First-principles data

trigonal ordered Ge0.25Si0.75 [P3m1], +2% biaxial (10-10) strain at constant perpendicular cell length / Tersoff (force field) (remark: without LO-TO splitting) / highest optical phonon frequency at Γ: 494 cm^-1; vs expt.: Ge0.25Si0.75 (diamond-type random alloy, Fd-3m): highest zone-centre phonon 502 cm⁻¹ (film, 300 K, Raman scattering)
trigonal TaGaO4 [P3121] / MACE-MPA-0 (machine-learned potential) (remark: without LO-TO splitting) / highest optical phonon frequency at Γ: 894 cm^-1
WSSe, atomically thin sheet, +0.8% in-plane biaxial strain / Stillinger-Weber (force field) (remark: without LO-TO splitting) / highest optical phonon frequency at Γ: 483 cm^-1
Ga2PSb [P-4m2], +3% biaxial strain in the (001) plane / DFT (PBEsol) (remark: without LO-TO splitting) / highest optical phonon frequency at Γ: 304 cm^-1
rhombohedral NiZnC2O6 [R-3] / PET-OMat-S (machine-learned potential) (remark: without LO-TO splitting) / highest optical phonon frequency at Γ: 1394 cm^-1
tetragonal YC2 [I4/mmm] / optB88-vdW (remark: without LO-TO splitting) / highest optical phonon frequency at Γ: 1654 cm^-1
YNi4Al [P-6m2] / SevenNet-0 (machine-learned potential) (remark: without LO-TO splitting) / highest optical phonon frequency at Γ: 380 cm^-1
cubic SnAg2Mn [Fm-3m] / DFT (PBEsol) (remark: without LO-TO splitting) / highest optical phonon frequency at Γ: 148 cm^-1
MgCdF4 [Cmmm], -3% biaxial strain in the (010) plane / DFT (LDA) (remark: without LO-TO splitting) / highest optical phonon frequency at Γ: 612 cm^-1
trigonal AlPtCo [P3m1] / EAM (force field) (remark: doubtful: it relaxed to a cell whose proportions differ from the given one's by over 8%; without LO-TO splitting) / highest optical phonon frequency at Γ: 294 cm^-1
trigonal ordered Cd0.5Zn0.5S0.75Se0.25 [P3m1] / DFT (PBEsol) (remark: without LO-TO splitting) / highest optical phonon frequency at Γ: 328 cm^-1
Na5LiS6 [Amm2], at 0.5 GPa / PET-OMat-S+D3(BJ) (machine-learned potential) (remark: without LO-TO splitting) / highest optical phonon frequency at Γ: 457 cm^-1
monoclinic ordered LaTa0.5Nb0.5O4 [P2] / MACE-MPA-0+D3(BJ) (machine-learned potential) (remark: without LO-TO splitting) / highest optical phonon frequency at Γ: 755 cm^-1
hexagonal-diamond Ge [P63/mmc], +2.4% shear strain between [11-20] and [0001] / GFN1-xTB (tight binding) (remark: without LO-TO splitting) / highest optical phonon frequency at Γ: 232 cm^-1; vs expt.: unstrained Ge (4-layer polytype, P63/mmc): highest zone-centre phonon 299 cm⁻¹ (powder, Raman)
CuPt-ordered InGaP2 [R3m] / GFN1-xTB (tight binding) (remark: without LO-TO splitting) / highest optical phonon frequency at Γ: 344 cm^-1; vs expt.: InGaP2 (alloy, F-43m): highest zone-centre phonon 372 cm⁻¹ (infrared transmission)
cubic ordered BaZr0.5Ti0.5O3 [Fm-3m], +2% biaxial (001) strain at constant perpendicular cell length / rigid-ion Morse (force field) (remark: without LO-TO splitting) / highest optical phonon frequency at Γ: 801 cm^-1
wurtzite BN / DFT (PBEsol) (remark: without LO-TO splitting) / highest optical phonon frequency at Γ: 1117 cm^-1; vs expt.: BN (hexagonal, AA' stacking, P63/mmc): highest zone-centre phonon 1366 cm⁻¹ (Raman spectroscopy)
tetragonal SnPbSr2F8 [P4mm] / PET-MAD-S 1.6+D3(BJ) (machine-learned potential) (remark: without LO-TO splitting) / highest optical phonon frequency at Γ: 498 cm^-1
CoCuAl [F-43m] / PET-OMat-S (machine-learned potential) (remark: without LO-TO splitting) / highest optical phonon frequency at Γ: 299 cm^-1
tetragonal NbRuSr2O6 [P4/mmm] / MACE-MPA-0 (machine-learned potential) (remark: without LO-TO splitting) / highest optical phonon frequency at Γ: 586 cm^-1
cubic Ni2CoSi [Fm-3m] / DFT (PBEsol) (remark: without LO-TO splitting) / highest optical phonon frequency at Γ: 299 cm^-1
Al3PAs2 [P3m1] / DFT (PBE) (remark: without LO-TO splitting) / highest optical phonon frequency at Γ: 418 cm^-1
trigonal Te [P3221], +3.6% uniaxial strain along [0001], other dimensions held / PBE+D3(BJ) (remark: without LO-TO splitting) / highest optical phonon frequency at Γ: 122 cm^-1; vs expt.: unstrained Te (P3121): highest zone-centre phonon 141.2 cm⁻¹ (powder, Raman)
sinoite (Si2N2O), +3% biaxial (001) strain at constant perpendicular cell length / DFT (LDA) (remark: without LO-TO splitting) / highest optical phonon frequency at Γ: 1004 cm^-1
1T-HfS2 [P-3m1], uniaxial [1-100] strain of +2% / r²SCAN+D3(BJ)-ATM (remark: without LO-TO splitting) / highest optical phonon frequency at Γ: 330 cm^-1; vs expt.: unstrained HfS2 (1T, P-3m1): highest zone-centre phonon 340.2 cm⁻¹ (300 K, Raman scattering)
tetragonal Nb3W [P4/mmm], +0.8% biaxial strain parallel to (100) / DFT (PBEsol) (remark: without LO-TO splitting) / highest optical phonon frequency at Γ: 242 cm^-1
monoclinic ordered GeS0.5Se1.5 [C2], uniaxial [001] strain of +0.8% / DFT (PBE) (remark: without LO-TO splitting) / highest optical phonon frequency at Γ: 346 cm^-1
hexagonal Li5Hg [P-6m2] / PET-OMAD-S (machine-learned potential) (remark: without LO-TO splitting) / highest optical phonon frequency at Γ: 321 cm^-1
orthorhombic NbTiPb2O6 [Amm2] / MACE-MPA-0 (machine-learned potential) (remark: doubtful: it relaxed to a cell whose proportions differ from the given one's by over 8%; without LO-TO splitting) / highest optical phonon frequency at Γ: 716 cm^-1
tetragonal BaFCl [P4/nmm] / DFT (PBEsol) (remark: without LO-TO splitting) / highest optical phonon frequency at Γ: 283 cm^-1
D022 ZrAl3 [I4/mmm] / PET-OMAD-S (machine-learned potential) (remark: without LO-TO splitting) / highest optical phonon frequency at Γ: 332 cm^-1
rock-salt HfC [Fm-3m] / DFT (r2SCAN) (remark: without LO-TO splitting) / highest optical phonon frequency at Γ: 420 cm^-1